Q: What does GFN1-xTB (tight binding) give for GeSi7C7Sn (P3m1)?
A: The volume per atom is 12.6 Å³/atom.

Q: What does LDA give for PbZnS2 (P-6m2)?
A: The volume per atom is 25.8 Å³/atom.

Task: estimate the PBE result for Cs2BrI (P4/mmm).
Answer: volume per atom 56.1 Å³/atom

Task: estimate the GFN1-xTB (tight binding) result for Ga4Al3As7 (Cm) (+2.4% biaxial strain in the (100) plane).
Answer: volume per atom 23.7 Å³/atom

Q: What does WC give for HfVMn (Imma) (-2% uniaxial strain along [001])?
A: The volume per atom is 14.6 Å³/atom.

Task: estimate the PBE result for W2GeSiO8 (C2/m).
Answer: volume per atom 10.1 Å³/atom

Q: What does PET-MAD-S 1.6+D3(BJ) (machine-learned potential) give for Tl4Ga4S3Se5 (P3m1) (+2% biaxial strain in the (0001) plane)?
A: The volume per atom is 27.1 Å³/atom.

Task: estimate the PET-OMat-S (machine-learned potential) result for Ga5AlPAs5 (Pm).
Answer: volume per atom 23.3 Å³/atom

Q: What does PET-OMAD-S (machine-learned potential) give for ZrTaCN (P3m1) (-1.5% biaxial strain in the (0001) plane)?
A: The volume per atom is 11.1 Å³/atom.

When K2SnCl6 (P4/mnc) is measured, the volume is 27.61 Å³/atom (diffraction).
Q: What does PET-MAD-S 1.6 (machine-learned potential) give for tetragonal K2SnCl6 (P4/mnc)?
A: The volume per atom is 28.0 Å³/atom.

Q: What does rev-vdW-DF2 give for ScNi6AsP3 (P-6m2) (+2.4% uniaxial strain along [0001])?
A: The volume per atom is 12.5 Å³/atom.

Experiment gives Cs2NaFeF6 (Fm-3m) a volume of 16.68 Å³/atom (diffraction).
Task: estimate the PBE result for cubic Cs2NaFeF6 (Fm-3m).
Answer: volume per atom 17.5 Å³/atom

Task: estimate the Stillinger-Weber (force field) result for CdHg3S4 (P3m1).
Answer: volume per atom 25.1 Å³/atom

Task: estimate the revPBE result for Mg4N (Pm-3m).
Answer: volume per atom 17.9 Å³/atom

Task: estimate the PBE result for CdSnSTe (P4/mmm).
Answer: volume per atom 27.2 Å³/atom

Experiment gives V3B4 (Immm) a volume of 8.62 Å³/atom (295 K, diffraction).
Q: What does PBEsol give for V3B4 (Immm)?
A: The volume per atom is 8.3 Å³/atom.

Q: What does PBE give for Mg3SbBi (P3m1)?
A: The volume per atom is 28.0 Å³/atom.

Q: What does MACE-MPA-0 (machine-learned potential) give for SnSi5 (I-4m2) (-2.4% uniaxial strain along [100])?
A: The volume per atom is 22.5 Å³/atom.

Task: estimate the SevenNet-0+D3(BJ) (machine-learned potential) result for Ga3AlAs4 (P3m1).
Answer: volume per atom 22.9 Å³/atom

Q: What does PET-OMAD-S (machine-learned potential) give for Sn3STe2 (P-3m1) (P-3m1 order with 33% unlike pairs)?
A: The volume per atom is 28.3 Å³/atom.

Task: estimate the PBEsol result for CdCoSe2 (R3m).
Answer: volume per atom 22.8 Å³/atom

Task: estimate the SevenNet-0 (machine-learned potential) result for CoNiGeSi (Pmm2).
Answer: volume per atom 12.2 Å³/atom

Task: estimate the PET-OMAD-S (machine-learned potential) result for YIn2AlN4 (P2/m).
Answer: volume per atom 12.0 Å³/atom

Q: What does PBE give for B20 cobalt monogermanide?
A: The volume per atom is 12.5 Å³/atom.